Computed values

As measured, Rb2TeCl6 (Fm-3m) has a volume of 29.77 Å³/atom (diffraction).
Q: What does MACE-MPA-0 (machine-learned potential) give for Rb2TeCl6 (Fm-3m, no. 225)?
A: The cell volume per atom is 33.2 A^3/atom.

Measurements on TiZn3 (Pm-3m) find a volume of 15.20 Å³/atom (diffraction).
Q: What does PET-OMAD-S (machine-learned potential) give for L12 TiZn3 (Pm-3m, no. 221)?
A: The cell volume per atom is 14.3 A^3/atom.